{"compound": "TaO₂F", "space_group": "P4₂/mmc", "method": "HSE06@PBE", "calculated direct band gap [eV]": 4.394, "measured": "TaO2F (Pm-3m): optical gap 4.1 eV (powder, diffuse reflectance)"}
{"compound": "MgZn₃O₄", "space_group": "P3m1", "system": "(0001) in-plane biaxial strain of -0.8%", "method": "HSE06@PBE", "calculated direct band gap [eV]": 2.994, "measured": "MgZn3O4 (alloy, P63mc): band gap 3.83 eV (film, optical absorption)"}
{"compound": "Ge2Ga2O5", "space_group": "P-3m1", "system": "at 1.5 GPa", "method": "GW (G₀W₀@PBE)", "calculated direct band gap [eV]": 1.386}
{"compound": "MgCdZn₂O₄", "space_group": "Amm2", "system": "(001) in-plane biaxial strain of +1.2%", "method": "HSE06@PBE", "calculated direct band gap [eV]": 2.233}
{"compound": "Al₂SeS", "space_group": "P3m1", "method": "PBE+D3(BJ)", "calculated direct band gap [eV]": 2.397}
{"compound": "CsYCdSe₃", "space_group": "Cmcm", "system": "(010) in-plane biaxial strain of -2%", "method": "HSE06@PBE", "calculated direct band gap [eV]": 2.910, "measured": "CsYCdSe3 (Cmcm): optical gap 2.54 eV (for light along the 11.1 Å axis, at an unstated temperature, by optical absorption, on a single crystal)"}
{"compound": "cubic BaTiO₃", "system": "(111) in-plane biaxial strain of +2.4%", "method": "rSCAN", "calculated direct band gap [eV]": 1.993, "measured": "unstrained BaTiO3 (Pm-3m): band gap 3.41 eV (thermal gap from high-temperature equilibrium conductivity (above 600 C), conductivity minimum vs PO2)"}
{"compound": "ReNCl4", "space_group": "I4", "method": "r²SCAN+rVV10", "calculated direct band gap [eV]": 1.319}
{"compound": "SrAl₂ZrO₆", "space_group": "P4/mmm", "method": "SCAN", "calculated direct band gap [eV]": 2.738}
{"compound": "Cd₂Zn₃O₅", "space_group": "Imm2", "system": "constrained to the Mg₂Zn₃O₅ lattice", "method": "r2SCAN", "calculated direct band gap [eV]": 0.479, "measured": "Cd0.4Zn0.6O (alloy, wurtzite, P63mc): optical gap 2.95 eV (direct, electrodeposited polycrystalline film, optical transmission)"}
{"compound": "willemite-II Si3N4", "space_group": "I-43d", "method": "HSEsol", "calculated direct band gap [eV]": 5.561, "measured": "Si3N4 (Fd-3m): band gap 5.05 eV"}
{"compound": "CsCl-type RbI", "space_group": "Pm-3m", "method": "MS2", "calculated direct band gap [eV]": 4.462, "measured": "RbI (Fm-3m): band gap 6.37 eV"}
{"compound": "WTe2", "system": "sheet, +1.6% uniaxial strain in its plane, at right angles to a shortest lattice vector", "method": "PBEsol", "calculated direct band gap [eV]": 1.143}
{"compound": "AlB₇N₈", "space_group": "Cmm2", "system": "[100] axis strained uniaxially by -0.5%", "method": "GFN1-xTB (tight binding)", "calculated direct band gap [eV]": 2.546}
{"compound": "Mg4SiGe", "space_group": "R-3m", "system": "+1.6% biaxial strain in the (0001) plane", "method": "GW (G₀W₀@PBE)", "calculated direct band gap [eV]": 1.189}
{"compound": "Mg₃ZnF₈", "space_group": "Pmmm", "method": "HSE06@PBE", "calculated direct band gap [eV]": 8.104}
{"compound": "LuBiAl₂O₆", "space_group": "P4/mmm", "system": "constrained to the LaBiAl₂O₆ lattice", "method": "HSE06", "calculated direct band gap [eV]": 3.912}
{"compound": "ZrHf2SSe5", "space_group": "P3m1", "system": "+0.5% uniaxial strain along [0001]", "method": "r²SCAN+rVV10", "calculated direct band gap [eV]": 1.402}
{"compound": "h-BN", "space_group": "P6₃/mmc", "system": "[11-20] axis strained uniaxially by +2%", "method": "HSE06@PBE", "calculated direct band gap [eV]": 4.789, "measured": "BN (hexagonal layered, P63/mmc): smallest direct gap 6.36 eV (film, 300 K, photocurrent excitation spectroscopy)"}
{"compound": "LiAlO2", "space_group": "P41212", "system": "+1.6% biaxial strain in the (001) plane", "method": "PBE", "calculated direct band gap [eV]": 4.374}
{"compound": "Li₂CdZnP₂", "space_group": "R3m", "system": "[1-100] axis strained uniaxially by -3%", "method": "HSE06@PBE", "calculated direct band gap [eV]": 1.567}
{"compound": "GeSb₂S₂Te₂", "system": "two-dimensional structure", "method": "rVV10", "calculated direct band gap [eV]": 0.938}
{"compound": "Ge₄STeSe₂", "space_group": "Pm", "system": "-1.5% biaxial (001) strain at constant perpendicular cell length", "method": "PBEsol", "calculated direct band gap [eV]": 0.708}
{"compound": "Pb₂Sb₂O₅", "space_group": "P-3m1", "method": "PBEsol", "remark": "doubtful: the gap is so narrow that the bands may be crossed or inverted", "calculated direct band gap [eV]": 0.354}